Calculated properties

With BEEF-vdW, we obtain for ZrW13B14 (C2) a DOS within ~0.4 eV of EF of 0.374 states/eV per atom.

With DFT-PBEsol, we obtain for Y2RuAgC (P4/mmm) a DOS within ~0.4 eV of EF of 0.459 states/eV per atom.

Calculations on Ni_Al (next to 10 Al) in LaMnAl11 (P-1) (1 out of 22) with DFT (r2SCAN) yield a DOS within ~0.4 eV of EF of 0.421 states/eV per atom.

Calculations on a neutral In vacancy in Zr6PtIn (Pm-3) (32-atom cell) with hybrid DFT (HSE06) yield a DOS within ~0.4 eV of EF of 0.791 states/eV per atom.

Calculations on Hf5ZrP2As2 (Amm2) with MS0 yield a DOS within ~0.4 eV of EF of 0.533 states/eV per atom.

Calculations on Li_Ti in B2 TiCo (Pm-3m) (1 out of 16) with DFT (r2SCAN) yield a DOS within ~0.4 eV of EF of 0.533 states/eV per atom, a spin polarization ratio near the Fermi energy of 64.41 %, a cell spin magnetic moment of 12.23 μ_B and a maximum atom-resolved spin moment of 1.377 μ_B.

With hybrid DFT (HSE06), we obtain for RuFeP2 (Pmc21) a DOS within ~0.4 eV of EF of 0.189 states/eV per atom, a spin polarization ratio near the Fermi energy of 15.11 % and a maximum atom-resolved spin moment of 0.850 μ_B.

Calculations on Zr2SnPtSe8 (P3m1) with rVV10 yield a DOS within ~0.4 eV of EF of 0.184 states/eV per atom.

With DFT-PBEsol, we obtain for Lu substituting for Nb in delta′-NbN (P63/mmc) (1 in 18) a DOS within ~0.4 eV of EF of 0.267 states/eV per atom.

With r2SCAN+D4+SOC, we obtain for Te_P (site 1 of 2) in B7N5P2 (R3m) (25% Te doping) a DOS within ~0.4 eV of EF of 0.074 states/eV per atom.

Calculations on Y3Fe2Co6Ni (C2/m) with r2SCAN+rVV10 yield a DOS within ~0.4 eV of EF of 0.815 states/eV per atom, a spin polarization ratio near the Fermi energy of -50.29 % and a maximum atom-resolved spin moment of 2.851 μ_B.

With DFT (r2SCAN), we obtain for Heusler NbCo2Al (Fm-3m) a DOS within ~0.4 eV of EF of 0.247 states/eV per atom, a spin polarization ratio near the Fermi energy of 90.62 % and a maximum atom-resolved spin moment of 1.179 μ_B. As measured, it has an ordered moment of 0.67 μB (for Co).

With DFT (r2SCAN), we obtain for Ti_Zr (next to 5 Rh and 3 Ru) in Zr3RuRh2 (P-3m1) (1 out of 18) a DOS within ~0.4 eV of EF of 0.858 states/eV per atom.

Calculations on H_i× in Ni8Si (I4/mmm) (simulation box of 27 atoms) with DFT (r2SCAN) yield a DOS within ~0.4 eV of EF of 0.919 states/eV per atom, a spin polarization ratio near the Fermi energy of -54.85 %, a cell spin magnetic moment of 10.92 μ_B and a maximum atom-resolved spin moment of 0.563 μ_B.

With r2SCAN+SOC, we obtain for a neutral N vacancy (site 1 of 3) in WMo5N3 (P3m1) (36-atom cell) a DOS within ~0.4 eV of EF of 0.597 states/eV per atom.

With HISS, we obtain for Zr_Hf× (site 3 of 3) in Hf5ZrRu6 (Cmmm) (simulation box of 36 atoms) a DOS within ~0.4 eV of EF of 0.126 states/eV per atom.